Simulation summary

SCAN+rVV10 run on RuPtNi2Ge2 in P4mm, #99 finished: magnetic moment = 0.2 Bohr magnetons per atom
r²SCAN run on RbAuF6 in R-3, #148 finished: calculated direct band gap = 2.680 eV
r²SCAN run on Rb2Mn3O4 in C2/c, #15 finished: magnetic moment = 0.0 Bohr magnetons per atom
HSE06 run on Ba2HgAs2 in Cmc21, -1.6% biaxial strain in the (001) plane finished: volume per atom = 32 A^3/atom
LDA run on CsHBr2 in I4/mcm, #140 finished: lowest zone-centre optic mode frequency (negative when imaginary) = 23.27 cm-1
PET-OMAD-S (machine-learned potential) run on Ga6Al2P5Sb3 in R3m, #160, biaxial ε_∥ = -0.8%, (11-20) plane finished: energy difference ΔE with respect to the unstrained lattice = 1.217 meV/atom, mean in-plane stress (negative in compression) = -1.052 GPa
r²SCAN run on NbNi7 in P-6m2, #187 (remark: without LO-TO splitting) finished: top zone-centre optical mode = 287 cm-1
evGW0@r²SCAN run on I2Br in C2, #5, uniaxially strained by -1% along [100] (remark: doubtful: the step to a band edge, which was taken from another method's bands, may not hold here) finished: calculated band gap = 2.8 eV
vdW-DF-cx run on AuBGeS4 in I-4, #82 finished: electron effective mass m* = 0.28 m0
M08-SO run on carbon dioxide in P4_2/mnm, #136 finished: calculated band gap = 11.0 eV
revTPSS run on Ti6RuTeSe in P-6, #174 (remark: doubtful: it includes the strain energy of another functional's geometry) finished: formation energy per atom = -0.6 eV/atom
SOGGA run on ZrNbZn6 in Amm2 finished: average DOS within approximately ±0.4 eV of the Fermi level = 0.518 states/eV per atom
HSE06 run on CoAgAl in P3m1, #156 finished: magnetic moment = 0.7 Bohr magnetons per atom
PET-OMat-S+D3(BJ) (machine-learned potential) run on Ag2ZnSiTe4 in I-4, #82, in the Na2ZnSiTe4 lattice finished: bulk modulus B_0 = 22 GPa
HLE17 run on TiNbPd4 in C2/m, on the lattice of TiVPd4 finished: average DOS within approximately ±0.2 eV of the Fermi level = 0.766 states/eV per atom
HSE06 run on CdAlCl5 in Immm, #71 finished: formation energy per atom = -1.3 eV/atom
rVV10 run on Sn4C2TeSe in P-6m2, #187 finished: average DOS within approximately ±0.2 eV of the Fermi level = 0.434 states/eV per atom
r²SCAN run on Ta3PdSi3 in C2/m, #12, in the Zr3PdSi3 lattice (remark: doubtful: the average over energy may be far from the value at the Fermi level itself, and can even change the other way) finished: average DOS within approximately ±0.4 eV of the Fermi level = 0.468 states/eV per atom
LAK run on alpha-manganese(III) oxide in Ia-3, #206 finished: maximum atom-resolved spin moment = 3.871 Bohr magnetons; vs observed: Mn2O3 (Pbca): ordered moment = 3.5 μB (for Mn, 2 K, neutron powder diffraction)
r²SCAN+rVV10 run on NbSTe in Cm finished: average DOS within approximately ±0.4 eV of the Fermi level = 0.626 states/eV per atom
PBEsol run on ZrNbSiGe in Pmmm, #47, biaxial ε_∥ = +0.5%, (100) plane finished: average DOS within approximately ±0.2 eV of the Fermi level = 0.570 states/eV per atom, ⟨v_F⟩ = 5.278 10⁵ m/s, energy difference ΔE with respect to the unstrained lattice = 0.416 meV/atom, mean in-plane stress (negative in compression) = 0.892 GPa
RS-DDH run on C16H10ZnN4O2 in P-1, #2, uniaxially strained by -1.2% along [100] finished: calculated band gap = 4.6 eV
PBEsol run on Cd3HgS4 in R3m, #160, biaxial ε_∥ = +2%, (11-20) plane finished: strong-absorption edge at α = 10 × 10⁴ cm⁻¹ = 2.188 eV, optical reflectance for 589 nm light = 23.55 %, refractive index at 589 nm = 2.812, imaginary part of the refractive index at 589 nm = 0.428, refractive index at 193 nm = 1.993, imaginary part of the refractive index at 193 nm = 1.517
r²SCAN+rVV10 run on Ti4TaAl5 in P4/mmm, #123, (001) biaxial strain, ε_∥ = +1.6%, ε_⊥ = 0 finished: average DOS within approximately ±0.2 eV of the Fermi level = 0.741 states/eV per atom